Calculated properties

| crystal | space group | lab value | theory | result |
|---|---|---|---|---|
| cubic Fr2LiCmI6 | #225 | - | HSE | computed band gap E_g 4.05 eV |
| rocksalt LuTe | #225 | volume 26.48 Å³/atom (diffraction) | r²SCAN+rVV10 | mean atomic volume 26.9 A^3/atom |
| Ca3In2Ge4 | C2/m | - | r²SCAN | mean atomic volume 24.3 A^3/atom |
| monoclinic calcium lanthanum hafnium phosphide CaLa2HfP4 | #10 | - | r²SCAN | 46 component of the elastic stiffness tensor in Voigt notation 17.1 GPa |
| tetragonal InMoSbO6 | #102 | - | r²SCAN | Sb 5s electron count per atom (filled states) 0.8; band center ε_5s − E_VBM of occupied Sb states -10.16 eV; Sb 5p electron count per atom (filled states) 1.1; band center ε_5p − E_VBM of occupied Sb states -6.90 eV; O 2p electron count per atom (filled states) 5.0; band center ε_2p − E_VBM of occupied O states -4.78 eV |
| rhombohedral intermetallic Li2MgPd2In2 | #166 | - | r²SCAN | ħω_p (intraband, unscreened) 6.34 eV; minimum unscreened plasma energy over polarizations 6.17 eV; ħω of the lowest plasmon 11.92 eV; negative of the ratio of the real to the imaginary part of the permittivity at 633 nm 1.7; opaque-surface solar absorptance α_sol 29 %; visible light transmission (VLT) through a 10 nm film 51 % |
| triclinic sodium gallium phosphide Na6GaP3 | #2 | - | HSE | computed band gap E_g 1.80 eV |
| tetragonal intermetallic HfZnGa2 | #123 | - | r²SCAN | density of states at the Fermi energy including spin-orbit interaction 0.24 per eV per atom |